Computed values

formula; space group; expt.; functional; result
FeSi-type CoSi; -; a = 4.444 Å (cubic chiral B20 (FeSi type), single crystal, 300 K, single-crystal X-ray diffraction); revPBE; unit-cell edge length a 4.451 Å
Pd3P2S8; P-3m1, no. 164; a = 6.836, c = 7.239 Å (trigonal, single crystal); r2SCAN0; "unit-cell edge length a 7.048 Å; c-axis lattice parameter 7.301 Å"
CsCl-type HoRh; -; a = 3.377 Å (CsCl type, 298 K); rev-vdW-DF2; unit-cell edge length a 3.380 Å
calcite-type NiCO3; -; a = 4.598, c = 14.723 Å (calcite type, 299 K, X-ray diffraction); RPBE; "unit-cell edge length a 4.688 Å; c-axis lattice parameter 15.249 Å"
BaTm2CuO5; Pnma, no. 62; a = 12.095, b = 5.6, c = 7.06 Å (diffraction, on the paper's own axes); r2SCAN+U; "unit-cell edge length a 12.016 Å; lattice parameter b 5.597 Å; c-axis lattice parameter 7.042 Å"
CuHg(SeO3)2; P21/c, no. 14; -; MS2; "unit-cell edge length a 7.567 Å; lattice parameter b 10.615 Å; c-axis lattice parameter 7.463 Å; angle β between lattice vectors a and c 94.68 deg"
Li2ZnGe; F-43m, no. 216; a = 6.123 Å (cubic, single crystal, 298 K, single-crystal X-ray diffraction); revPBE+D3; unit-cell edge length a 5.943 Å
Cr5Ge3; I4/mcm, no. 140; a = 9.41, c = 4.783 Å (D8_m (W5Si3 type)); r2SCAN+D3; "unit-cell edge length a 9.659 Å; c-axis lattice parameter 4.913 Å"
Ca2Fe2O5; Pnma, no. 62; a = 5.425, b = 14.769, c = 5.598 Å (diffraction, on the paper's own axes); BEEF-vdW; "unit-cell edge length a 5.518 Å; lattice parameter b 14.902 Å; c-axis lattice parameter 5.613 Å"
Gd5Si3; P63/mcm, no. 193; a = 8.51 Å; PBE+D3; "unit-cell edge length a 8.490 Å; c-axis lattice parameter 6.255 Å"
orthopyroxene MnGeO3; -; a = 5.437, b = 19.245, c = 9.228 Å (diffraction, on the paper's own axes); MS2; "unit-cell edge length a 5.458 Å; lattice parameter b 19.324 Å; c-axis lattice parameter 9.273 Å"
CsSbSe2; P21/c, no. 14; -; r2SCAN+rVV10; "unit-cell edge length a 7.569 Å; lattice parameter b 10.193 Å; c-axis lattice parameter 7.477 Å; angle β between lattice vectors a and c 102.74 deg"
CsCl-type ZrIr; -; a = 3.318 Å (B2); rev-vdW-DF2; unit-cell edge length a 3.288 Å
Cr5Si3; I4/mcm; a = 9.17, c = 4.636 Å (tetragonal, X-ray diffraction); PBE0; "unit-cell edge length a 9.608 Å; c-axis lattice parameter 4.686 Å"
K3Ta2AsSe11; Cc, no. 9; -; PBE; "unit-cell edge length a 15.245 Å; lattice parameter b 13.484 Å; c-axis lattice parameter 10.089 Å; angle β between lattice vectors a and c 99.17 deg"
La2Hf2O7 pyrochlore; -; a = 10.792 Å (polycrystal, 295 K, synchrotron X-ray diffraction); HSEsol; unit-cell edge length a 10.682 Å
ZnSe; -; a = 5.67 Å (zincblende, 300 K); LAK; unit-cell edge length a 5.749 Å
Ruddlesden–Popper Sr3Ti2O7; I4/mmm; a = 3.898, c = 20.341 Å (powder, 300 K, X-ray diffraction); r2SCAN; "unit-cell edge length a 3.905 Å; c-axis lattice parameter 20.344 Å"
β-Na2S2; P63/mmc; a = 4.494, c = 10.228 Å (X-ray rotation and powder photographs); r2SCAN+D4; "unit-cell edge length a 4.439 Å; c-axis lattice parameter 10.158 Å"
SrBi2Nb2O9; Cmc21, no. 36; a = 25, b = 5.506, c = 5.506 Å (diffraction, on the paper's own axes); vdW-DF-cx; "unit-cell edge length a 24.747 Å; lattice parameter b 5.548 Å; c-axis lattice parameter 5.544 Å"
NaVSi2O6; C2/c; a = 9.634, b = 8.741, c = 5.296 Å (on the paper's own axes); B3LYP; "unit-cell edge length a 9.744 Å; lattice parameter b 8.790 Å; c-axis lattice parameter 5.359 Å; angle β between lattice vectors a and c 107.31 deg"
BaTe4O9; C2/c, no. 15; -; r2SCAN+rVV10; "unit-cell edge length a 19.352 Å; lattice parameter b 4.494 Å; c-axis lattice parameter 23.175 Å; angle β between lattice vectors a and c 113.22 deg"
RuGa2; Fddd; a = 8.19, c = 8.712 Å (orthorhombic TiSi2 type, ceramic, powder XRD, on the paper's own axes); r2SCAN; "unit-cell edge length a 4.726 Å; lattice parameter b 8.186 Å; c-axis lattice parameter 8.682 Å"
Ba3Dy2P4S16; Pbcn; a = 19.112, b = 10.265, c = 12.602 Å (293 K, diffraction, on the paper's own axes); RPBE; "unit-cell edge length a 19.971 Å; lattice parameter b 10.658 Å; c-axis lattice parameter 13.058 Å"